C15 HfNi2 (Fd-3m): calculated and measured properties

Volume. Calculations give 13.34 Å³/atom with r2SCAN+rVV10, 13.89 Å³/atom with MACE-MPA-0 (machine-learned potential), 13.17 Å³/atom with mBEEF, 13.57 Å³/atom with HSE06, 13.85 Å³/atom with PBE, 13.48 Å³/atom with r2SCAN, 13.53 Å³/atom with HSE12s, 14.26 Å³/atom with RPBE, 13.4 Å³/atom with vdW-DF-cx, 13.46 Å³/atom with PET-MAD-S 1.6 (machine-learned potential), 13.7 Å³/atom with PET-OMat-S (machine-learned potential), 13.34 Å³/atom with PET-OMAD-S (machine-learned potential), 12.87 Å³/atom with LDA and 13.3 Å³/atom with PBEsol. Measurements give 13.72 Å³/atom (diffraction).

Lattice constant a. Calculations give 6.864 Å with r2SCAN, 6.825 Å with PBEsol and 6.923 Å with PBE. Experiment gives 6.906 Å (diffraction).